Within HSE03+SOC, Hf3ZrN4 (space group Pmm2) is found to have a calculated energy band gap of 0.00 eV.
Within PBEsol, NbCo2Si2 (space group I4/mmm, No. 139) (remark: without LO-TO splitting) is found to have a maximum zone-center phonon frequency (no LO-TO splitting) of 563 cm⁻¹.
Within HSE06, InRh2Y3 (space group P4/mmm, No. 123) is found to have a mean density of states in a window of roughly ±0.2 eV centred on E_F of 0.343 states/eV per atom.
HfO2 (space group P42/nmc, No. 137) (under uniaxial strain of +4.5% in the [001] direction) was studied in HSE06, where its average volume per atom equals 11.3 Å3/atom. Experiment gives unstrained HfO2 (P21/c) a volume of 11.53 Å³/atom (diffraction).
Within r²SCAN, Zn2ScSb (space group I4/mmm, No. 139) (with the lattice vectors of ScAu2Sb) is found to have an average nearest-neighbor distance of 2.992 Å and a mean Zn-site bond distance (CN = 12) of 3.044 Å.
CoHfGe2 (space group P4/nmm, No. 129) (+4.5% (110) biaxial strain) was studied in PBEsol (remark: without LO-TO splitting), where its maximum zone-center phonon frequency (no LO-TO splitting) equals 304 cm⁻¹.
Within HISS, Ni2AuSi (space group P4/mmm) (on the lattice of Ni2AuGa) is found to have a spin polarization ratio near the Fermi energy of 17.73 %.
Within PET-OMat-S (machine-learned potential), tetragonal YSi2 (under uniaxial strain of +1.5% in the [100] direction) is found to have an average volume per atom of 19.3 Å3/atom. In the lab, unstrained YSi2 (P6/mmm) shows a volume of 17.71 Å³/atom (diffraction).
Within MACE-MPA-0 (machine-learned potential), PtLaZn (space group P4/nmm, No. 129) (remark: without LO-TO splitting) is found to have a maximum zone-center phonon frequency (no LO-TO splitting) of 143 cm⁻¹.
RbCaSbCl6 (space group P312) was studied in PBEsol, where its lowest Γ-point phonon frequency excluding acoustic modes (imaginary reported as negative) equals 31.03 cm⁻¹.
Within PBEsol, ZnCdMn2O4 (space group I-42m, No. 121) (remark: not the ground state) is found to have a magnetic moment of 1.23 μB/atom.
Within PET-OMat-S (machine-learned potential), Au4Pd4Ge (space group I4/mmm, No. 139) is found to have a polycrystalline shear modulus in the Voigt-Reuss-Hill approximation of 28.51 GPa, a Hill Young's modulus E_H of 79.90 GPa, an elastic stiffness c11 of 216.4 GPa, an elastic stiffness c12 of 95.10 GPa, an elastic stiffness c13 of 111.4 GPa and an elastic stiffness c33 of 157.5 GPa.
Within r²SCAN, Sn2PtTi6 (space group P-62m, No. 189) is found to have a mean density of states in a window of roughly ±0.2 eV centred on E_F of 0.860 states/eV per atom.
Within LDA, CuSr2 (space group I4/mmm, No. 139) is found to have a calculated energy band gap of 0.00 eV.
Within LDA, CsRb2InBr4 (space group P2/m) is found to have an average volume per atom of 36.9 Å3/atom.
Within r²SCAN, Sr2GeO4 (space group I4/mmm, No. 139) is found to have an a-axis lattice constant of 3.835 Å, a unit-cell edge length c of 12.35 Å, a ρ of 5.703 g cm⁻³ and an average nearest-neighbor distance of 2.074 Å.
AlBP2 (space group Pmn21, No. 31) (ε = +2.4% along [001], all other strain components zero) was studied in r²SCAN, where its average nearest-neighbor distance equals 2.089 Å, its smallest first-neighbour distance of phosphorus equals 1.982 Å and its longest center-to-vertex distance in the P coordination polyhedron equals 2.110 Å.
zinc-blende ZnS (space group F-43m, No. 216) (+0.5% (111) biaxial strain) was studied in SCAN, where its calculated energy band gap equals 2.59 eV. Experimentally, unstrained ZnS (sphalerite, F-43m) has a band gap of 3.6 eV.
Within PBEsol, Li2BaSe2 (space group P-3m1) is found to have a bulk modulus B of 36 GPa.
wurtsalt ZnZrN2 (space group P3m1) was studied in HSE06, where its calculated energy band gap equals 3.22 eV.
AuKBaF6 (space group C2, No. 5) was studied in HSE03, where its calculated lowest direct bandgap equals 3.406 eV.
Within PET-OMAD-S (machine-learned potential), CaZr2Ir2 (space group I4/mmm) (-1.5% biaxial strain in the (001) plane) is found to have an average volume per atom of 21.6 Å3/atom.
Within r²SCAN, ordered Al1.5Ga0.5O3 (space group Pc, No. 7) is found to have an average bond length from Ga to its 6 closest atoms of 2.008 Å and an average bond length from Al to its 6 closest atoms of 1.927 Å.
VS (space group Pnma) (+2.25% shear strain between [001] and [100]) was studied in HSE06, where its calculated energy band gap equals 0.00 eV.
Within rVV10, ordered Nb0.25Ta0.75 (space group Immm, No. 71) (pressure: 8 GPa) is found to have a calculated energy band gap of 0.00 eV.
AgTiZr2 (space group P4/mmm, No. 123) was studied in MS1, where its average volume per atom equals 20.0 Å3/atom.
Within r²SCAN, NiPd2 (space group I4/mmm, No. 139) (under uniaxial strain of +2% in the [001] direction) is found to have a mean density of states in a window of roughly ±0.2 eV centred on E_F of 0.916 states/eV per atom, a Fermi-surface average of v_F of 3.982 10⁵ m/s, a spin polarization ratio near the Fermi energy of -70.70 %, a max. atomic spin moment m_s of 1.062 μ_B, a strain energy of 2.001 meV/atom and a uniaxial tensile stress (negative in compression) of 2.100 GPa.
Within SevenNet-l3i5 (machine-learned potential), PbGe2Si2 (space group R3m, No. 160) is found to have a lowest Γ-point phonon frequency excluding acoustic modes (imaginary reported as negative) of 26.18 cm⁻¹.
InAgAt4 (space group I-4, No. 82) (-0.8% (001) biaxial strain) was studied in PBEsol, where its calculated lowest direct bandgap equals 0.987 eV.
AgY3Mg3Si2 (space group P-62m, No. 189) was studied in rSCAN (remark: doubtful: it includes the strain energy of another functional's geometry), where its heat of formation equals -0.62 eV per atom.
Within PBEsol, InAl2P3 (space group Cc) is found to have an ε(0) of 11.6.
Within r2SCAN+D3(BJ), IrBa (space group R-3m, No. 166) (pressure: 2 GPa) (remark: doubtful) is found to have a spin polarization ratio near the Fermi energy of -15.50 %.